{"compound": "TiNiIrSn", "space_group": "I4̄m2, tetragonal", "method": "DFT (LDA)", "net magnetic moment μ [μ_B/atom]": 0.0}
{"compound": "CuAl₂O₄ spinel", "method": "PBEsol+D3", "net magnetic moment μ [μ_B/atom]": 0.1}
{"compound": "PtNi₂Ga", "space_group": "P4/mmm, tetragonal", "method": "optB88-vdW", "net magnetic moment μ [μ_B/atom]": 0.2}
{"compound": "NiWO₄", "space_group": "P2/c, monoclinic", "system": "under biaxial strain of +2% in the (001) plane", "method": "PBEsol+U", "remark": "not the ground state", "net magnetic moment μ [μ_B/atom]": 0.3}
{"compound": "Ba₂SrMn₂O₈", "space_group": "R3̄m, rhombohedral", "system": "under biaxial strain of +0.75% in the (0001) plane", "method": "DFT-r2SCAN", "net magnetic moment μ [μ_B/atom]": 0.3}
{"compound": "cubic perovskite SrFeO3", "space_group": "Pm-3m", "system": "+3% biaxial strain in the (110) plane", "method": "SOGGA", "net magnetic moment μ [μ_B/atom]": 0.7, "observed": "unstrained SrFeO3 (Pm-3m): saturation moment per atom = 0.7 μB (in a saturating field, 4 K, pulsed-field magnetization along [111])"}
{"compound": "Fe5Ga", "space_group": "C2/m", "system": "+2.4% uniaxial strain along [010], other dimensions held", "method": "DFT-PBEsol", "net magnetic moment μ [μ_B/atom]": 1.9}
{"compound": "CeCoSi2", "space_group": "Cmcm", "method": "AM05+SOC", "net magnetic moment μ [μ_B/atom]": 0.1}
{"compound": "Cs2MoOBr5", "space_group": "I4mm", "system": "-3% biaxial strain in the (001) plane", "method": "AM05", "net magnetic moment μ [μ_B/atom]": 0.1}
{"compound": "Heusler Co₂MnGa", "space_group": "Fm3̄m, cubic", "system": "uniaxial strain ∥ [111]: +4.5%, transverse dimensions constant", "method": "DFT-PBEsol", "net magnetic moment μ [μ_B/atom]": 1.0, "observed": "unstrained Co2MnGa (L21 full Heusler (Cu2MnAl type), Fm-3m): saturation moment per atom = 1.012 μB (magnetometry)"}
{"compound": "VMn₃Sn₂C₂", "space_group": "P3m1, trigonal", "method": "DFT-r2SCAN", "net magnetic moment μ [μ_B/atom]": 0.9}
{"compound": "Pr₂Ti₂O₅S₂", "space_group": "I4/mmm, tetragonal", "method": "HISS", "net magnetic moment μ [μ_B/atom]": 0.4}
{"compound": "ZrFe₅", "space_group": "F4̄3m, cubic", "method": "DFT-PBEsol", "net magnetic moment μ [μ_B/atom]": 1.7}
{"compound": "PtNO₂F₆", "space_group": "Cmmm, orthorhombic", "method": "HISS", "net magnetic moment μ [μ_B/atom]": 0.1}
{"compound": "Y₂Mn₂FeCoGe₄", "space_group": "C222, orthorhombic", "method": "PBEsol+SOC", "remark": "doubtful: the result may owe much to the strain of another method's geometry", "net magnetic moment μ [μ_B/atom]": 0.6}
{"compound": "TiMn2Ga", "space_group": "Fm-3m", "method": "DFT (LDA)", "net magnetic moment μ [μ_B/atom]": 0.7}
{"compound": "CoPd3", "space_group": "P4/mmm", "system": "-1% biaxial strain in the (001) plane", "method": "DFT-r2SCAN", "net magnetic moment μ [μ_B/atom]": 0.7, "observed": "unstrained CoPd3 (alloy, Fm-3m): saturation moment per atom = 0.85 μB (magnetic induction)"}
{"compound": "MnGaP2O8", "space_group": "C2", "system": "on the lattice of AlGaP2O8", "method": "DFT-r2SCAN", "net magnetic moment μ [μ_B/atom]": 0.3}
{"compound": "1T-Li₂NiO₂", "method": "SCAN", "net magnetic moment μ [μ_B/atom]": 0.4}
{"compound": "Co₂FeAl", "space_group": "Fm3̄m, cubic", "system": "under biaxial strain of -1% in the (001) plane", "method": "LDA (VWN)", "net magnetic moment μ [μ_B/atom]": 1.2, "observed": "unstrained Co2FeAl (L2_1, Fm-3m): saturation moment per atom = 1.32 μB (4 K)"}
{"compound": "MoMn₂Pt", "space_group": "P4/mmm, tetragonal", "system": "keeping the CrMn₂Pt lattice", "method": "optB88-vdW", "remark": "doubtful", "net magnetic moment μ [μ_B/atom]": 0.4}
{"compound": "FePtNi", "space_group": "I4mm, tetragonal", "method": "PBEsol+SOC", "net magnetic moment μ [μ_B/atom]": 1.2}
{"compound": "D019 WCo₃", "space_group": "P6₃/mmc, hexagonal", "system": "-3% (0001) biaxial strain, out-of-plane dimension fixed", "method": "DFT-PBEsol", "net magnetic moment μ [μ_B/atom]": 0.1}
{"compound": "BaGd2O3", "space_group": "P-3m1", "method": "r2SCAN-L", "remark": "not the ground state", "net magnetic moment μ [μ_B/atom]": 2.3}
{"compound": "PtMn", "space_group": "P4/mmm, tetragonal", "system": "under biaxial strain of +1.5% in the (110) plane", "method": "WC", "net magnetic moment μ [μ_B/atom]": 0.0}
{"compound": "TiAu₅", "space_group": "Cmmm, orthorhombic", "system": "at 20 GPa", "method": "PBEsol+SOC", "net magnetic moment μ [μ_B/atom]": 0.1}
{"compound": "TiCo2Al2", "space_group": "I4/mmm", "method": "optB86b-vdW", "net magnetic moment μ [μ_B/atom]": 0.5}
{"compound": "CoInO₄", "space_group": "P2₁/c, monoclinic", "system": "keeping the IrInO₄ lattice", "method": "rMS-RPBEl", "net magnetic moment μ [μ_B/atom]": 0.3}
{"compound": "NaRuF6", "space_group": "R-3", "system": "+0.5% biaxial strain in the (0001) plane", "method": "MS1", "net magnetic moment μ [μ_B/atom]": 0.4}
{"compound": "AuNiO₂", "space_group": "R3̄m, rhombohedral", "method": "LDA+U", "net magnetic moment μ [μ_B/atom]": 0.3}
{"compound": "Nb₂Mn₃Sn", "space_group": "R3̄m, rhombohedral", "system": "keeping the Nb₂Mn₃Ge lattice", "method": "mBEEF", "net magnetic moment μ [μ_B/atom]": 0.8}
{"compound": "MnCuGa", "space_group": "P63/mmc", "system": "+0.8% biaxial strain in the (11-20) plane", "method": "DFT-r2SCAN", "net magnetic moment μ [μ_B/atom]": 1.2}